Crystal	Space group	System	Method	Remark	Volume [Å³/atom]	expt.
orthorhombic ordered Cd0.25Hg0.75S0.25Te0.75	Amm2	-	vdW-DF-cx	-	31.7	-
brookite (TiO2)	-	-	GGA-PBEsol	-	10.7	volume 10.72 Å³/atom (diffraction)
hexagonal FeB	P-6m2	+0.75% [1-100] uniaxial strain	mBEEF	-	7.9	unstrained FeB (Pnma): volume 8.23 Å³/atom (300 K, diffraction)
tetragonal AuPd12Ge3	P4/mmm	-	GGA-PBEsol	-	14.7	-
87R-SiC	R3m	+1.5% uniaxial strain along [1-100]	GGA-PBEsol	-	10.4	unstrained SiC (R3m): volume 10.35 Å³/atom (diffraction)
MnNi2Al4	R-3m	-	r²SCAN	doubtful	13.5	-
tetragonal PdIrFe4Ge2	P-4m2	-	SevenNet-l3i5 (machine-learned potential)	doubtful: it relaxed to a cell whose proportions differ from the given one's by over 8%	13.1	-
monoclinic C2CdN2Se2	P2_1/c	-	r2SCAN+D3(BJ)	-	20.1	-
monoclinic Al2Ga2N3Sb	Cm	-	DFT-LDA	-	16.3	-
rhombohedral Cd6S3Se2Te	R3m	-	MACE-MPA-0 (machine-learned potential)	-	29.3	-
cubic Co2Ta	Fd-3m	-	OFR2	-	12.2	volume 12.59 Å³/atom (diffraction)
PdCu2F5	C2/m	-	GGA-PBEsol	-	14.2	-
orthorhombic Bi4Ba5	Cmce	under 0.5 GPa pressure	r²SCAN	-	42.8	-
tetragonal Ga2MgTe4	I422	under 4 GPa pressure	SevenNet-l3i5 (machine-learned potential)	-	27.0	-
monoclinic Bi3SbSeTe5	Pm	ε_biax = +0.5% in the (001) plane	r2SCAN+D3(BJ)	-	33.6	-
monoclinic ordered In0.375Ga0.5Al0.125As	Pm	ε_biax = -1% in the (010) plane	DFT-LDA	-	23.9	-
trigonal Al6Se5S	P3m1	-	PET-OMat-S+D3(BJ) (machine-learned potential)	-	23.9	-
orthorhombic CoAl	Pnma	-	BEEF-vdW	-	12.1	-
orthorhombic Mo3Ta	Immm	+2% [001] uniaxial strain	GGA-PBEsol	-	16.0	-
monoclinic ordered GeTe0.2Se0.8	C2/m	under 3 GPa pressure	SOGGA	-	21.0	-
Al5P4Sb	R3m	+0.75% uniaxial strain along [0001]	r²SCAN	-	22.2	-
rhombohedral NbLiO3	R3c	-	GGA-PBEsol	-	10.5	volume 10.62 Å³/atom (300 K, diffraction)
cubic In3MnSr	Pm-3m	+1% [001] uniaxial strain	r²SCAN	-	27.6	-
cubic AlIr2Nb	Fm-3m	-	r²SCAN	-	15.3	-